Computed values

r2SCAN+rVV10 gives LiSe5Sn4 in #87 an E_f of -0.59 eV atom⁻¹.

As measured, O3V2 (R-3c) has a linear thermal expansion coefficient of -8.6 10⁻⁶/K (along c, 295 K, literature value). As measured, O3V2 (α-Al2O3 type (trigonal), R-3c) has a Grüneisen parameter of 1.61 (single crystal, 298 K, from Hill average bulk modulus, ultrasonic pulse). r2SCAN+U, quasi-harmonic to first order predicts that monoclinic O3V2 has an average linear thermal expansion coefficient at 300 K (r2SCAN+U) of 5.1 ×10⁻⁶ K⁻¹, an average linear CTE (300–1000 K, r2SCAN+U) of 6.6 ×10⁻⁶ K⁻¹, a mode-averaged Gruneisen parameter ⟨γ⟩ at T = 300 K calculated with r²SCAN+U of 1.068 and an isochoric thermal pressure coefficient γV at 300 K from r2SCAN with a Hubbard U correction of 3.24 MPa/K.

Boltzmann equation in the hybrid HSE06 gives BaGe2P2 in #105 an off-diagonal share of the phonon thermal conductivity at 300 K calculated with HSE06 of 6.94 %, a lattice thermal conductivity anisotropy ratio κ_max/κ_min at 300 K (BTE, HSE06) of 1.03, a lattice contribution to the thermal conductivity at 300 K, minimized over direction (Boltzmann equation, HSE06 hybrid functional) of 2.12 W/mK, a mean phonon Γ/ω (HSE06, 300 K) of 2.0 % and an average lattice thermal conductivity at 300 K from the Boltzmann transport equation (HSE06) of 2.17 W/mK.

r2SCAN meta-GGA gives MgGa2SnN4 in Pmn21 a static k value of 10.0.

r2SCAN meta-GGA gives C2PdTi3 in #194 a modulus of rigidity of 79 GPa and a Young's modulus of 209 GPa.

DD-r2SCANH with spin-orbit coupling gives CuMgO4V in #63 a calculated VBM–CBM gap of 2.90 eV.

r2SCAN+rVV10 gives the (100) surface of Er2FeGe4 in Amm2 a surface formation energy of 1.27 J/m².

r2SCAN meta-GGA gives Sc2ZrCd in P4/mmm a modulus of rigidity of 39 GPa and a Young's modulus of 99 GPa.

r2SCAN+rVV10 gives PbTe4Y5 in #71 a calculated density of 6.57 g cm⁻³, a crystal binding energy relative to isolated atoms of 4.92 eV atom⁻¹ and a N(EF) of 0.432 per eV per atom.

r2SCAN meta-GGA gives Cd2HgS3 in #9 a r2SCAN-BTE phonon thermal conductivity at 300 K, maximised over all directions of 1.31 W/mK.

r2SCAN meta-GGA predicts that Hf2Au in I4/mmm has a modulus of rigidity of 65 GPa and a Young's modulus of 170 GPa.

Experimentally, LuO4V (I41/amd) has a band gap of 3.8 eV (single crystal) and a density of 6.266 g/cm³ (zircon-type, single crystal, 296 K, X-ray density, single-crystal X-ray diffraction). HSE06+D3 gives zircon-type LuO4V a calculated minimum vertical gap between the valence and conduction bands of 4.61 eV, a calculated density of 6.40 g cm⁻³ and an E_hull (compound itself excluded from the hull) of -191 meV per atom.